At the revPBE level, the (110) surface of zinc-blende GaP (space group F-43m) (5.8 Å film) (remark: doubtful: it includes the strain energy of another functional's geometry) shows a surface energy of 0.71 J/m². In experiments on it, the surface energy is 0.94 J/m² ((110) face, fracture energy, fracture experiments).
According to PET-OMat-S (machine-learned potential), a neutral Be monovacancy (site 3 of 3) in Be3Cd3S5Se (space group P3m1, No. 156) (pure-element reservoirs, 36-atom supercell) has a formation energy of 3.40 eV.
According to PBE, Cu incorporated on the Fe sublattice in FeNiPt2 (space group P4/mmm, No. 123) (doped with 12.5% copper) has a density of states within about 0.4 eV of the Fermi level of 0.897 states/eV per atom, a spin polarisation near the Fermi level of -42.63 %, a net spin moment of the cell of 34.44 μB and a largest spin moment on one atom of 3.172 μB.
At the PET-OMat-S (machine-learned potential) level, a neutral Sn monovacancy (site 2 of 2) in CSn (space group P63mc, No. 186) (32-atom cell, C-rich growth conditions) shows a formation energy of 7.33 eV.
According to HSE03, Ge4O12SnTi (space group C2, No. 5) has a calculated band gap of 4.73 eV.
According to PET-MAD-S 1.6 (machine-learned potential), ordered Ge0.25Si0.75(11-20) surface (space group R3m, No. 160) (slab thickness 7.8 Å, H-passivated) has a surface energy relative to the bulk and H2 molecules of 0.277 J/m².
According to SevenNet-l3i5 (machine-learned potential), BiO8P2Sb (space group Pm, No. 6) has a volume of 14.2 Å³ per atom.
At the r2SCAN level, MnO4Se (space group Cmcm, No. 63) shows a volume of 13.1 Å³ per atom. Experiment gives MnO4Se (Pnma) a volume of 13.39 Å³/atom (diffraction).
At the r2SCAN level, Cd3ZnSe4 (space group P-43m) shows a lattice constant a of 6.018 Å.
At the BLYP+D3(BJ) level, a neutral S monovacancy in stannite Cu2GeS4Zn (space group I-42m, No. 121) (pure-element reservoirs, 32-atom supercell) (remark: doubtful: it includes the strain energy of another functional's geometry) shows a formation energy of 2.72 eV.
According to PBE+D3(BJ), an isolated sheet of AlCl3 (space group C2/m, No. 12) (5-layer) has an ionization energy of 7.75 eV.
According to PBE, CN2Ta3(010) surface (space group Amm2, No. 38) (film 13.8 angstroms in thickness) has a density of states within about 0.2 eV of the Fermi level of 0.370 states/eV per atom.
According to PBE+D3(BJ), an isolated sheet of ordered SnS1.75Se0.25 (space group Cm, No. 8) (layer count 1) (remark: doubtful) has an ionization energy of 6.37 eV.
According to PW91, Ga2S3(100) surface (space group Imm2, No. 44) (film 9.1 angstroms in thickness) (remark: doubtful: it includes the strain energy of another functional's geometry) has a surface energy of 0.34 J/m².
According to PBE, C substituting for N in TiMoN2 (space group P-3m1) (1 in 18) (remark: doubtful: it includes the strain energy of another functional's geometry) has a substitution energy of 1.67 eV.
According to PBEsol, Ga3Al2N5 (space group Cm) has a lattice constant a of 10.43 Å, a lattice constant b of 3.147 Å and a lattice constant c of 7.705 Å.
According to vdW-DF-cx, Si2Sn(110) surface (space group I4/mmm, No. 139) (film 9.4 angstroms in thickness) has a work function of 4.29 eV.
At the PBEsol level, an isolated sheet of SSeTi (space group P3m1, No. 156) (2-layer) shows a density of states within about 0.2 eV of the Fermi level of 0.251 states/eV per atom.
According to PBE, ordered Ga0.4Al0.6Sb(010) surface (space group Cm, No. 8) (film 4.4 angstroms in thickness) has a surface energy of 0.42 J/m².
At the PBEsol level, MgTi(110) surface (space group Pm-3m, No. 221) (film 9.4 angstroms in thickness) shows a surface energy of 1.09 J/m².
According to PBE, a neutral O monovacancy in GdH3O3 (space group P63/m, No. 176) (pure-element reservoirs, 28-atom supercell) has a formation energy of 3.83 eV.
According to PBE, the (11-20) surface of NdY (space group R-3m) (3.6 Å film) (remark: not the ground state) has a magnetic moment of 2.39 μB per atom.
At the PBEsol level, L12 MnNi3 (space group Pm-3m, No. 221) shows a volume of 10.8 Å³ per atom. Experiment gives it a volume of 11.60 Å³/atom (diffraction).
According to PBE+D3(BJ), a sheet of In4TeSe2S (space group Pm) (2 layers) has a cleavage energy of 0.29 J/m².